DFT results

Formula  Symmetry  Case  measured  Method  Remark  Cell volume per atom [A^3/atom]
InAg<sub>3</sub>O<sub>2</sub>  No. 166  -  -  GGA-PBE  -  20.0
Ta3Si  P42/n  -  -  r²SCAN  -  16.8
fcc nickel  -  -  volume = 10.94 Å³/atom (diffraction)  r²SCAN  -  10.5
CdSnSi2O7  C2  -  -  GGA-PBEsol  -  12.0
indium metal  No. 217  -  In (I4/mmm): volume = 25.49 Å³/atom (diffraction)  GGA-PBE  -  27.9
SnReSe<sub>4</sub>  No. 10  at 1.5 GPa  -  rev-vdW-DF2  -  22.2
lithium tetrachlorogallate  No. 12  -  -  PBE+D3(BJ)  -  21.1
VTaO<sub>4</sub>  No. 115  -  -  PBE+U  -  10.3
SnCs$_4$PCl$_3$  P$\bar{6}$m2  -  -  PET-MAD-S 1.6 (machine-learned potential)  -  46.6
elemental iron  No. 225  -  volume = 11.58 Å³/atom (diffraction)  GGA-PBE  doubtful  10.3
CaSc<sub>2</sub>ZrO<sub>6</sub>  No. 155  -  -  MACE-MPA-0 (machine-learned potential)  -  12.6
magnesium metasilicate perovskite  -  at 2.5 GPa  MgSiO3 (Pnma) at ambient pressure: volume = 8.14 Å³/atom (298 K, diffraction)  PET-OMat-S (machine-learned potential)  -  8.3
In2O3  Fdd2  -  In2O3 (R-3c): volume = 12.61 Å³/atom (diffraction)  PET-MAD-S 1.6 (machine-learned potential)  -  12.2
PbSnSeTe  No. 123  -  -  RPBE  -  33.0
BiSbNb<sub>2</sub>Cl<sub>16</sub>  No. 5  +2% uniaxial strain along [010]  -  PBE+D3(BJ)  -  28.9
Pb<sub>2</sub>HfTaO<sub>6</sub>  No. 123  -  -  PET-OMAD-S (machine-learned potential)  -  13.5